First-principles data

wurtzite InN (P63mc) | HSE06 | calculated direct band gap 0.746 eV [experimental value: band gap = 0.7 eV (300 K, direct)]
CuPt-ordered GaP0.5As0.5, (11-20) slab, t_film = 7.8 Å | PBE0@PBE | calculated direct band gap 2.920 eV [experimental value: GaP0.5As0.5 (alloy, F-43m): smallest direct gap = 2.04 eV (polycrystal, 1e+17 carriers per cm³, 300 K, electroreflectance)]
AgLiS (Cmcm, orthorhombic), (100) slab, t_film = 9.0 Å | HSE06@PBE | calculated direct band gap 3.019 eV
Si, (111) slab, 15.7 Å layer with hydrogen surface passivation | PW91 | calculated direct band gap 1.621 eV [experimental value: bulk Si (Fd-3m): smallest direct gap = 3.4 eV (298 K, at Γ)]
HfSiO4 (Cmmm, orthorhombic), (010) slab, t_film = 9.8 Å | PBE | calculated direct band gap 1.092 eV
ordered MgS0.5Se0.5 (P3m1, trigonal), (11-20) slab, t_film = 6.2 Å | HSE06@PBE | calculated direct band gap 3.891 eV
RuGeS (Pmn21), (100) surface, 7.4 Å film | WC (remark: doubtful: the gap is so narrow that the bands may be crossed or inverted) | calculated direct band gap 0.094 eV
Sn2GeSeTe2 (P3m1, trigonal) | HSE06@PBE | calculated direct band gap 0.541 eV
In3Se2S (Cm), sheet, 2 layers | HSE06@PBE | calculated direct band gap 1.852 eV
beta-Ga2O3 (C2/m, monoclinic) | PBE | calculated direct band gap 2.054 eV [experimental value: smallest direct gap = 4.9 eV (β, ARPES)]
monoclinic InGaO3, (100) slab, t_film = 19.1 Å | PBEsol+D3 | calculated direct band gap 1.654 eV [experimental value: bulk InGaO3 (β-Ga2O3 type, C2/m): band gap = 3.3 eV (approximate)]
ordered In0.5Ga0.5Se0.5Te0.5 (Cm, monoclinic), 2D slab, 1 ML | HSE06@PBE | calculated direct band gap 1.810 eV
BeZn2S2Se (P3m1, trigonal), (11-20) slab, t_film = 7.5 Å | r2SCAN | calculated direct band gap 3.195 eV
GeSi2 (Imma, orthorhombic), (010) slab, 5.8 Å layer with hydrogen surface passivation | PBE | calculated direct band gap 1.446 eV
rhombohedral BiAlO3, (11-20) slab, t_film = 8.0 Å | PBE+D4 | calculated direct band gap 2.253 eV
B2NP (R3m, rhombohedral) | HSE06 | calculated direct band gap 2.314 eV
AlN, (10-10) slab, t_film = 10.8 Å | BLYP | calculated direct band gap 2.915 eV [experimental value: bulk AlN (2H, P63mc): band gap = 6.2 eV (direct)]
As2Se3 (C2/m, monoclinic) | HSE06 | calculated direct band gap 1.106 eV [experimental value: As2Se3 (phase not stated): smallest direct gap = 2.2 eV (single crystal, optical absorption and photoconduction)]
ordered Sc0.6In0.4N (C2/m, monoclinic), (110) slab, t_film = 9.1 Å | WC | calculated direct band gap 0.749 eV
In2GaP2Sb (P3m1, trigonal), (11-20) slab, t_film = 6.4 Å | PBE | calculated direct band gap 0.550 eV
t-HfO2, (100) slab, t_film = 9.0 Å | PBE | calculated direct band gap 3.212 eV [experimental value: bulk HfO2 (monoclinic, P21/c): smallest direct gap = 5.61 eV (powder, 300 K, diffuse reflectance)]
rock-salt CsCl (Fm-3m, cubic) | HSE06 | calculated direct band gap 6.377 eV [experimental value: CsCl (Pm-3m): band gap = 8.4 eV (approximate, exciton absorption not clearly separated, optical absorption)]
cubic Ag2O (Pn-3m, cubic) | HSEsol | calculated direct band gap 1.195 eV [experimental value: band gap = 1.46 eV]
Si4H, 2D slab, H → Cl in the outermost H layer | PBE | calculated direct band gap 1.625 eV
ordered Sc0.25Ga0.25Al0.5N (P4mm, tetragonal), (110) slab, t_film = 10.7 Å | PBE | calculated direct band gap 0.994 eV
Ga3PAsSb (Cm, monoclinic), (010) slab, t_film = 6.2 Å | r2SCAN+D3(BJ) | calculated direct band gap 0.938 eV
anticotunnite Na2S, (001) slab, t_film = 8.3 Å | PBEsol | calculated direct band gap 1.920 eV
alpha-quartz SiO2 (P3221), (0001) surface, 5.5 Å film | LDA | calculated direct band gap 3.854 eV [experimental value: bulk SiO2 (P42/mnm): optical gap = 8.75 eV (single crystal, 290 K, optical absorption threshold)]
BN (P-6m2, hexagonal) | r2SCAN+rVV10 | calculated direct band gap 5.097 eV [experimental value: BN (hexagonal (layered), P63/mmc): smallest direct gap = 6.42 eV (film, 300 K, photocurrent excitation spectroscopy)]
NbS2Cl2 (C2/m) | HSE06 (remark: doubtful: the step to a band edge, which was taken from another method's bands, may not hold here) | calculated direct band gap 2.337 eV
ordered AlAs0.5Sb0.5 (R3m, rhombohedral), (11-20) slab, t_film = 6.3 Å | PBE0@PBE | calculated direct band gap 1.323 eV
Zn5S3SeTe (Imm2), (010) surface, 5.9 Å film | HSEsol | calculated direct band gap 2.409 eV